According to rev-vdW-DF2, MgZn$_{4}$Se$_{2}$Te$_{3}$ (R3m) has a calculated E$_{g}$^dir of 0.488 eV.

According to BLYP, SrMg$_{6}$InGa (P4mm) has a volume of 25.9 Å³ per atom.

At the AM05 level, Hg$_{2}$GeSiAs$_{4}$ (I$\bar{4}$) shows a calculated energy gap of 0.00 eV.

According to GGA-PBEsol, antiperovskite Co3MgC (Pm-3m) has a volume of 10.4 Å³ per atom.

According to r²SCAN, Tl2PdHgCl6 (C2/m) (+1.5% shear strain between [001] and [010]) (remark: without LO-TO splitting) has a top zone-centre optical mode of 353 1/cm.

According to r²SCAN, 2H-cuprous aluminate (P6$_{3}$/mmc) (-3.6% biaxial strain in the (11-20) plane, other dimensions held) (remark: without LO-TO splitting) has a top zone-centre optical mode of 936 1/cm. Experimentally, unstrained CuAlO2 (delafossite 3R, R-3m) has a highest zone-centre phonon of 773 cm⁻¹ (powder, 300 K, Raman spectroscopy).

According to GGA-PBEsol, ScTaO$_{4}$ (scandium tantalate) (C2/m) has a polycrystalline transverse sound velocity of 3.054 km s⁻¹ and a Debye temperature Θ$_{D}$ from the average sound velocity of 429.0 K.

At the vdW-DF3-opt1 level, CaLaCoCu (Amm2) shows a volume of 21.6 Å³ per atom.

According to rev-vdW-DF2, LiO$_{2}$Cl (Cmcm) (at 3 GPa) (remark: doubtful: the differences between the cells may be largely numerical noise or rounding; without LO-TO splitting) has a top zone-centre optical mode of 763 1/cm.

At the GGA-PBEsol level, RbLaO$_{2}$ (P6$_{3}$/mmc) shows a heat of formation of -2.65 eV atom⁻¹.

At the GGA-PBEsol level, Ti$_{4}$ZrN$_{4}$ (I4/m) (on the lattice of Hf4ZrN4) shows a frequency of the lowest Γ-point optical mode (negative values denote imaginary frequencies) of 154.8 1/cm.

At the DD-r2SCANH level, ZrO$_{2}$ (zirconium dioxide) (P4$_{2}$/nmc) (+2% biaxial strain in the (100) plane, other dimensions held) shows a calculated E$_{g}$^dir of 6.217 eV. When ZrO2 (tetragonal, P42/nmc) is measured, the smallest direct gap is 5.87 eV (film, nanostructure, 5 nm layers in Al2O3 nanolaminate, Al2O3 absorption subtracted, optical transmission and reflection).

According to HSE, CuLi (Pm-3m) (on the lattice of PdLi) (remark: without LO-TO splitting) has a top zone-centre optical mode of 359 1/cm.

According to rVV10, Ca$_{2}$CuZn (R3m) has a density of electronic states g(E) within roughly 0.2 eV on either side of the Fermi level of 0.673 states/eV per atom, an average v$_{F}$ of 5.072 10⁵ m/s, a G$_{VRH}$ of 10.77 GPa, a modulus of elasticity (Hill average) of 28.65 GPa, a C$_{11}$ of 55.19 GPa and a C$_{12}$ of 31.57 GPa.

At the rVV10 level, In$_{3}$GaSe$_{4}$ (R3m) (-1.5% biaxial strain in the (0001) plane) (remark: doubtful: the gap is so narrow that the bands may be crossed or inverted) shows a calculated E$_{g}$^dir of 0.118 eV.

At the r²SCAN level, rhombohedral perovskite LAO (-3% biaxial strain in the (0001) plane) shows a calculated E$_{g}$^dir of 4.027 eV. Experiment gives unstrained LaAlO3 (perovskite, R-3c) a band gap of 5.6 eV.

At the PET-MAD-S 1.6+D3(BJ) (machine-learned potential) level, Hf2SnS5Te (P1) shows a heat of formation of -1.31 eV atom⁻¹.

At the r²SCAN level, nickel(II) orthosilicate spinel (+1.5% biaxial strain in the (111) plane) shows a magnetic moment of 0.57 μB per atom.

According to GFN1-xTB (tight binding), Al4NP2As (Amm2) (remark: without LO-TO splitting) has a top zone-centre optical mode of 460 1/cm.

According to GGA-PBEsol, LiLa$_{2}$O$_{3}$H (Immm) has a lattice constant a of 3.535 angstrom, a b-axis length of 3.739 angstrom, a c of 12.78 angstrom, a D$_{calc}$ of 6.561 g/cm³ and an average nearest-neighbor distance of 2.100 angstrom. Measurements on LiLa2O3H (Immm) find a = 3.572, b = 3.764, c = 12.979 Å (on the paper's own axes) and a density of 6.4 g/cm³ (orthorhombic, approximate value).

At the rVV10 level, BaPb$_{2}$I$_{6}$ (R$\bar{3}$m) shows a CBM effective mass of 0.35 m_0.

According to r²SCAN, MgCdPd3Si (R3m) (+1.6% uniaxial strain along [1-100], other dimensions held) has a frequency of the lowest Γ-point optical mode (negative values denote imaginary frequencies) of -43.70 1/cm.

According to SCAN+rVV10, CaAgF$_{4}$ (I4/mcm) (remark: doubtful: it includes the strain energy of another functional's geometry) has a heat of formation of -2.79 eV atom⁻¹.

According to r²SCAN, Hf$_{2}$Nb$_{2}$CN$_{2}$ (Imm2) has a total EPC strength λ of 0.406 and an average distance an electron travels between collisions at 300 K of 5.475 nm.

At the r2SCAN+rVV10 level, PbZnS$_{2}$ (Pmn2$_{1}$) (at 2 GPa) shows a frequency of the lowest Γ-point optical mode (negative values denote imaginary frequencies) of 15.59 1/cm.

According to r²SCAN, AgSn$_{2}$Te$_{3}$ (Immm) (+1% uniaxial strain along [010]) has a density of electronic states g(E) within roughly 0.2 eV on either side of the Fermi level of 0.371 states/eV per atom, a strain energy per atom of 0.905 meV per atom and a uniaxial stress (tension positive) of 0.888 GPa.

At the HSE level, MoCu (Pmma) shows a heat of formation of 0.35 eV atom⁻¹.

At the PET-OMat-S (machine-learned potential) level, ThNBr (P4/nmm) (-0.5% biaxial strain in the (001) plane) (remark: doubtful: it relaxed to a cell whose proportions differ from the given one's by over 8%) shows a volume of 24.4 Å³ per atom.

According to r2SCANh, AgMnInTe$_{3}$ (P1) (+1.5% biaxial strain in the (100) plane) has a magnetic moment of 0.00 μB per atom.

At the r2SCAN+SOC level, HfZr3Ti2N6 (P-3m1) shows a volume of 11.1 Å³ per atom.

According to r²SCAN, HfRuRhIn (F$\bar{4}$3m) has a frequency of the lowest Γ-point optical mode (negative values denote imaginary frequencies) of 155.2 1/cm.

At the HSE06+D3 level, HRhS2 (Pmn21) shows a volume of 15.8 Å³ per atom.